Crystal, Space group, Method, Average volume per atom [Å³ per atom], expt.
C14 ScOs2, -, PBE, 16.6, -
AlGaAs2, P-4m2, PBE, 23.8, -
SrAg2O2, I41/amd, MACE-MPA-0 (machine-learned potential), 17.6, -
Cd6S3TeSe2, P31m, PBE, 28.8, -
Bi4Se3S3, P2/m, r2SCAN+D4, 27.9, -
CoNiSi4, R-3m, MACE-MPA-0 (machine-learned potential), 13.1, -
Ga3AlAs4, R3m, PBEsol, 22.7, -
δ-MgB2H8, -, PBEsol, 8.3, -
Si2CGe, I-42d, PBEsol, 14.8, -
ScInN2, R-3m, PBEsol, 11.9, -
cotunnite-type barium fluoride, -, PBEsol, 17.5, BaF2 (Fm-3m): volume 19.86 Å³/atom (diffraction)
AuTeI, P21/c, PET-OMat-S (machine-learned potential), 37.1, volume 32.36 Å³/atom (diffraction)
Rb2PtCl3Br3, R3m, PBE, 32.4, -
Bi4PO4Cl, C2/m, SevenNet-l3i5 (machine-learned potential), 19.5, -
γ-MoC, P-6m2, optB86b-vdW, 10.3, -
hcp Pb, P63/mmc, PBE, 31.7, volume 29.31 Å³/atom (diffraction)
hexagonal sodium bismuthide, P63/mmc, SevenNet-l3i5 (machine-learned potential), 31.8, -
MgIn2Sn, Cmmm, PET-OMat-S (machine-learned potential), 25.9, -
tin dioxide (SnO2), P42/nmc, PBEsol, 11.6, SnO2 (P42/mnm): volume 11.92 Å³/atom (diffraction)
Ag3Sn, R-3m, PBEsol, 18.2, Ag3Sn (Pmmn): volume 18.49 Å³/atom (diffraction)
MoAl5, P6322, EAM (force field), 17.0, volume 15.43 Å³/atom (diffraction)
monoclinic lanthanum borate, -, PBE, 13.1, volume 12.86 Å³/atom (diffraction)
Ga2AlSb3, Imm2, CHGNet 0.3.0 (machine-learned potential), 29.8, -
NbNiSi, F-43m, LDA, 14.4, -